With DFT (PBE), we obtain for ULi2S2 [#139] an energy of formation of -1.09 eV per atom.
Calculations on W4MnFeB4 [P4/m] with r2SCAN meta-GGA yield a magnetisation μ0M in r2SCAN of 0.00 T.
In experiments on RuSi (Pm-3m), the density is 8.5 g/cm³ (β, B2). Calculations on CsCl-type ruthenium monosilicide with DFT (PBE) yield a density of 8.47 g/cm³, an energy above competing phases of 6 meV/atom, a cohesive energy of 6.29 eV/atom and a states at Fermi level of 0.14 per eV per atom.
Calculations on AlNiTa [#63] with r2SCAN+rVV10 (remark: the magnetic order is undecided) yield a net moment of 0.00 μB per atom.
Calculations on CuPtB [#70] with r2SCAN meta-GGA yield a net moment of 0.00 μB per atom.
With r2SCAN meta-GGA, we obtain for 27R-carborundum [#160] a net moment of 0.00 μB per atom.
With HSE06 hybrid DFT, we obtain for AcNbO4 [I41/a] a theoretical least direct gap of 6.16 eV, a density of 6.97 g/cm³ and an energy above competing phases of -109 meV/atom.
In the lab, KCl (sylvite, Fm-3m) shows a formation enthalpy of -435.9 kJ/mol, or -2.259 eV/atom (298 K). Calculations on KCl [F-43m] with DFT (PBE) yield an energy of formation of -1.90 eV per atom.
Calculations on Lu2NbO5(OH) [P-1] with G0W0 with the Bethe-Salpeter equation (from r2SCAN) (remark: estimated for the indirect exciton, with the direct one at 4.61 eV) yield a theoretical optical gap by G0W0 and the Bethe-Salpeter equation of 4.50 eV.
Experimentally, Cd3As2 (I41/acd) has an optical gap of 0.2 eV (5 K, infrared reflectivity). Calculations on tricadmium diarsenide (Cd3As2) [#122] with HSE06 hybrid DFT yield a theoretical band gap of 0.00 eV.
Calculations on NaMn2CuAs2 [I41md] with HSE06 hybrid DFT yield a theoretical band gap of 1.20 eV.
Calculations on AuNiCs2O4 [#2] with r2SCAN+U yield an energy of formation of -1.10 eV per atom.